First-principles data

Calculations on MgCuPdAu (Pmmm, #47) with r2SCAN yield a total EPC strength λ of 0.119 and an electron mean free path at room temperature of 37.49 nm.

Calculations on LaZn₂GaAl (Imm2, #44) with r2SCAN yield a total EPC strength λ of 0.339 and an electron mean free path at room temperature of 11.00 nm.

With PBEsol, we obtain for PtGaGe (F-43m, #216) (remark: doubtful: two programs disagree under PBEsol) a total EPC strength λ of 0.569.

Calculations on RhAl (P2/m, #10) with PBEsol yield a total EPC strength λ of 0.381 and an electron mean free path at room temperature of 6.912 nm.

With r2SCAN, we obtain for Ti₂Ni₃ (C2/m, #12) a total EPC strength λ of 0.674 and an electron mean free path at room temperature of 2.055 nm.

With r2SCAN, we obtain for HfZr₃O (Pm-3m, #221) a total EPC strength λ of 0.431 and an electron mean free path at room temperature of 5.319 nm.

Calculations on Mg₂RuCd (Imm2, #44) (in the unit cell of Mg₂RuIn) with PBEsol yield a total EPC strength λ of 0.376 and an electron mean free path at room temperature of 6.583 nm.

With PBEsol, we obtain for WC-type NbN (P-6m2, #187) (-2% (10-10) biaxial strain) (remark: doubtful) a total EPC strength λ of 0.106 and an electron mean free path at room temperature of 21.89 nm. In the lab, unstrained NbN (Fm-3m) shows an electron–phonon coupling constant of 0.906 (by McMillan's formula).

With PBEsol, we obtain for Ta2CN (Amm2) a total EPC strength λ of 0.511 and an electron mean free path at room temperature of 5.359 nm.

With PBEsol, we obtain for TaS (Cm, #8) (remark: doubtful) a total EPC strength λ of 0.108 and an electron mean free path at room temperature of 16.17 nm.

With PBEsol, we obtain for ordered Ba₀.₅Sr₀.₅Al₂ (F-43m, #216) a total EPC strength λ of 0.510 and an electron mean free path at room temperature of 5.861 nm.

Calculations on Ti₂Ga (Immm, #71) with r2SCAN yield a total EPC strength λ of 0.229 and an electron mean free path at room temperature of 6.639 nm.

Calculations on ordered Mg₀.₅Cd₀.₅Sc (Fm-3m, #225) with PBEsol yield a total EPC strength λ of 0.205 and an electron mean free path at room temperature of 4.721 nm.

Calculations on ZrTa₂Ge₂Si₄ (C222, #21) with r2SCAN yield a total EPC strength λ of 0.264 and an electron mean free path at room temperature of 16.25 nm.

Calculations on MnP-type WP (-2% strain applied along the [100] axis) with PBEsol yield a total EPC strength λ of 0.462 and an electron mean free path at room temperature of 4.532 nm. As measured, unstrained WP (Pnma) has an electron–phonon coupling constant of 0.453 (single crystal, by McMillan's formula, McMillan formula).

With r2SCAN, we obtain for TiMoSi (Ima2) a total EPC strength λ of 0.289 and an electron mean free path at room temperature of 4.854 nm.